First-principles data

Calculations on TbCoGa5 in P4/mmm with r2SCAN yield a B$_0$ of 98 GPa. With r2SCAN+rVV10, we obtain for MgSnSb2 in I-42d a B$_0$ of 42 GPa. Calculations on rhombohedral BiLa$_4$Se$_3$ in #166 with r2SCAN yield a B$_0$ of 66 GPa. Calculations on orthorhombic OsTi$_3$B$_4$ in #38 with PBEsol yield a B$_0$ of 259 GPa. Calculations on orthorhombic Ga$_2$Ca$_3$Si$_2$ in #71 with r2SCAN yield a B$_0$ of 55 GPa. With r2SCAN, we obtain for monoclinic ScKGe$_2$O$_6$ in #15 a B$_0$ of 101 GPa. With r2SCAN, we obtain for Ca2ScNi7P3 in I-4m2 a B$_0$ of 135 GPa. Calculations on TiMoAs2 in P-3m1 with r2SCAN yield a B$_0$ of 153 GPa. Calculations on Bi5Ir2O12 in C2/m with r2SCAN yield a B$_0$ of 121 GPa. Calculations on hexagonal Mg$_5$Pr in #191 with r2SCAN yield a B$_0$ of 38 GPa. Calculations on Ti3MoRh in Cmcm with r2SCAN yield a B$_0$ of 140 GPa. With r2SCAN, we obtain for monoclinic PaCF in #12 a B$_0$ of 131 GPa. Calculations on triclinic P$_4$O$_7$S in #2 with r2SCAN+rVV10 yield a B$_0$ of 12 GPa. With r2SCAN, we obtain for La3Ge2Cl in C2/m a B$_0$ of 49 GPa. Calculations on Er5Al in P-62m with r2SCAN+rVV10 yield a B$_0$ of 48 GPa. Calculations on orthorhombic AsPO$_5$ in #19 with r2SCAN yield a B$_0$ of 119 GPa. Calculations on calcio-olivine (Ca$_2$SiO$_4$) with r2SCAN yield a B$_0$ of 99 GPa. As measured, Ca2SiO4 (P21/c) has a bulk modulus of 103 GPa (powder). With r2SCAN, we obtain for BaLaSb in I4/mmm a B$_0$ of 33 GPa. With r2SCAN, we obtain for cubic Re$_2$Sc in #227 a B$_0$ of 236 GPa. With r2SCAN+rVV10, we obtain for tetragonal Sn$_3$LiSe$_4$ in #139 a B$_0$ of 56 GPa. Calculations on rhombohedral In$_2$Zn$_3$Se$_6$ in #146 with r2SCAN yield a B$_0$ of 43 GPa. With r2SCAN, we obtain for rhombohedral Ni$_3$Ca in #166 a B$_0$ of 116 GPa. Calculations on orthorhombic Ga$_2$Na$_2$GeS$_6$ in #43 with r2SCAN yield a B$_0$ of 29 GPa. Calculations on monoclinic TaGaSrO$_5$ in #15 with r2SCAN yield a B$_0$ of 119 GPa.